First-principles data

Compound & Symmetry & System & Theory & Remark & Result & lab value \\
\hline
Ba₂ErRuO₆ & Fm-3m & - & DFT-r2SCAN & - & atomic volume 14.4 Å3/atom & - \\
marcasite-type MnSb₂ & Pnnm & spin polarization neglected & DFT-r2SCAN & - & shear modulus of elasticity 53 GPa; Young's modulus (Y) 136 GPa & - \\
CeAu4Ga2 & I4/mmm & - & DFT-r2SCAN & the magnetic order is undecided & max. atomic moment 1.00 μ_B; Js 0.09 T; magnitude of the spin polarization at the Fermi level 14 %; lowest energy among non-FM spin configurations, referenced to FM 0.0 meV per magnetic atom & - \\
TaNb₂SiB & Pmc2₁ & - & DFT-PBE & - & magnetization M 0.00 μB per atom & - \\
RbLiF₂ & C2/c & - & DFT-HSE06 & - & computed bandgap energy 8.56 eV & - \\
Na₃AuO & Pm-3m & - & DFT-r2SCAN & - & atomic volume 18.7 Å3/atom & - \\
CoNiBe₂ & P4/mmm & - & DFT-r2SCAN & - & atomic volume 8.6 Å3/atom & - \\
SrCdO₂ & R-3m & - & r2SCANh & - & computed Eg (direct) 3.56 eV; density ρ 6.53 g/cm^3; energy above the convex hull of competing phases 23 meV atom⁻¹ & - \\
LiLuGe₂O₆ & R3 & - & DFT-HSE06 & - & computed bandgap energy 6.10 eV & - \\
Mn2N & P4/mmm & - & DFT-r2SCAN & - & max. atomic moment 3.30 μ_B; Js 0.00 T; magnitude of the spin polarization at the Fermi level 2 %; lowest energy among non-FM spin configurations, referenced to FM -143 meV per magnetic atom & Mn2N (ξ-Fe2N type, Pbcn): ordered moment = 1.4 μB (for Mn, 230 K, neutron diffraction) \\
GaPoI & R3m & - & r2SCAN+rVV10 & - & magnetization M 0.00 μB per atom & - \\
B₂H₆ & C2/m & - & r2SCAN+D4 & - & ΔEf -0.04 eV/atom & - \\
VBO₃ & P-1 & - & DFT-PBE & - & density ρ 4.41 g/cm^3; cohesive energy Ec 6.47 eV/atom & - \\
RaSn₂ & P-3m1 & - & DFT-r2SCAN & - & magnetization M 0.00 μB per atom & - \\
NaV₂F₆ & P4₂/mnm & element: V & r2SCAN+U+V (U and V by linear response) & - & Eg (r2SCAN+U+V) 3.21 eV & - \\
VCoB₂ & Pnma & - & DFT-r2SCAN & - & magnetization M 0.00 μB per atom & - \\
CoMnS2 & I-42d & - & r2SCAN+rVV10 & - & max. atomic moment 4.03 μ_B; Js 0.30 T; lowest energy among non-FM spin configurations, referenced to FM -266 meV per magnetic atom & - \\
perovskite YbNiO₃ & P2₁/c & - & a Pourbaix diagram (r2SCAN+U, with tabulated energies of ions and oxides) & - & highest atomic fraction in aqueous or gaseous species (excluding O and H atoms) at pH 0 over the potential range 1.23 to 1.8 V 100 %; Pilling–Bedworth ratio for the O-containing solids formed at the material's least stable point from 1.23 to 1.8 V at pH 0 0.0; maximum aqueous decomposition free energy ΔG_pbx between 1.23 and 1.8 V at pH 0 0.54 eV/atom & - \\
Ag₂ZnSiS₄ & Pc & - & HSEsol & - & computed Eg (direct) 3.01 eV; density ρ 4.47 g/cm^3; energy above the convex hull of competing phases -27 meV atom⁻¹ & band gap = 3.28 eV (monoclinic, direct), density = 4.366 g/cm³ (monoclinic, calculated from X-ray cell) \\
TlYbS₂ & R-3m & - & DFT-r2SCAN & - & ΔEf -1.51 eV/atom & - \\
Na2Li2SrP2 & R-3m & - & LAK & - & density ρ 2.40 g/cm^3; energy above the convex hull of competing phases 1 meV atom⁻¹ & - \\
Cu5F14 & P-1 & - & DFT-r2SCAN & - & ΔEf -1.67 eV/atom & - \\
Tl₃CrBrCl₄ & P4/mbm & - & r2SCAN+U+rVV10 & - & max. atomic moment 3.38 μ_B; Js 0.00 T; lowest energy among non-FM spin configurations, referenced to FM -4 meV per magnetic atom & - \\
MgP₄ & P2₁/c & gap: HSE06, wavelength: 589, thickness: 500 & r2SCAN with independent particles and HSE06's gap, where absorption reaches 1 per μm & by direct transitions alone, 0.64 eV above the indirect gap & absorption onset (α = 1 μm⁻¹) 1.92 eV & - \\